DFT results

[hybrid DFT (HSE06)] rhombohedral Ca3Cd(O2)4 (space group R-3): magnetic moment per atom = 0.00 μ_B/atom
[hybrid DFT (HSE06)] rhombohedral ordered BaTe0.5S0.5 (space group R-3m): computed minimum direct band gap = 2.70 eV, computed fundamental gap including spin–orbit effects = 2.07 eV
[DFT (r2SCAN)] hexagonal La5RuGe3 (space group P63/mcm): formation energy = -0.67 eV atom⁻¹
[hybrid DFT (HSE06)] rhombohedral Zn3BeS4 (space group R3m): formation energy = -0.98 eV atom⁻¹
[DFT (r2SCAN)] Cu5Nb4O12 (space group C2/m): incompressibility = 120 GPa
[PBE0] ZnTiO3 (space group Imma): formation energy = -2.56 eV atom⁻¹; vs lab value: ZnTiO3 (R-3): formation enthalpy = -309.1 kcal/mol (298 K)
[DFT (r2SCAN)] TlScZr2Se6 (space group P-31m): shear modulus μ = 15 GPa, modulus of elasticity = 38 GPa
[DFT (r2SCAN)] HfRu8Si7 (space group R3): magnetic moment per atom = 0.00 μ_B/atom
[DFT (r2SCAN)] tetragonal CdGa2SiP4(103) slab (space group I-42m): surface energy = 0.92 J/m2
[DFT (r2SCAN)] cubic Hf3Zn3N (space group Fd-3m): incompressibility = 150 GPa
[DFT (r2SCAN)] Hf2Rh2In (space group P4/mbm): mass per unit volume = 12.27 g/cc, energy above the convex hull of competing phases = 27 meV atom⁻¹, cohesive energy per atom = 5.98 eV atom⁻¹, DOS(EF) = 0.55 per eV per atom
[DFT (r2SCAN)] orthorhombic dimolybdenum nitride (space group Cmcm): computed band gap Eg = 0.00 eV; vs lab value: Mo2N (phase not stated): band gap = 0 eV (a metal, no gap)
[DFT (r2SCAN)] rhombohedral gadolinium oxide (space group R-3m): Wulff area ratio A_{hkl}/A_total for the dominant form = 62 %, equilibrium crystal shape (ECS) flatness = 3.03, elongation of the Wulff polyhedron = 1, particle sphericity from the Wulff construction = 0.74
[DFT (r2SCAN)] tetragonal Ni9Be2Ge4 (space group I-42m): incompressibility = 184 GPa
[DFT (r2SCAN)] orthorhombic LuAgSe2 (space group Pnma): V/N = 24.5 Å3/atom
[hybrid DFT (HSE06)] NaCuAl2Te4 (space group I-4): computed minimum direct band gap = 2.28 eV
[DFT (r2SCAN)] orthorhombic SrSi4O9 (space group Ima2): magnetic moment per atom = 0.00 μ_B/atom
[hybrid DFT (HSE06)] pyrochlore neodymium zirconate (remark: 4f levels left out): computed band gap Eg = 5.11 eV
[r²SCAN+U+rVV10] triclinic LiCrF6(01-1) slab (space group P-1): surface energy = 0.16 J/m2
[DFT (r2SCAN)] trigonal MgHfN2(01-12) slab (space group P3m1): surface energy = 1.64 J/m2
[r²SCAN+rVV10] monoclinic Al2CrSe4 (space group C2/m): mass per unit volume = 4.28 g/cc, energy above the convex hull of competing phases = 41 meV atom⁻¹, cohesive energy per atom = 4.03 eV atom⁻¹
[hybrid DFT (HSE06)] M'-type yttrium tantalate: computed minimum direct band gap = 6.10 eV; vs lab value: YTaO4 (C2/c): optical gap = 5.0 eV (single crystal, absorption edge from Tauc plots of polarized transmittance)
[DFT (r2SCAN)] rhombohedral Hf9Ta7N24 (space group R-3): formation energy = -1.57 eV atom⁻¹
[HSEsol] cubic CuBeP (space group F-43m): formation energy = -0.20 eV atom⁻¹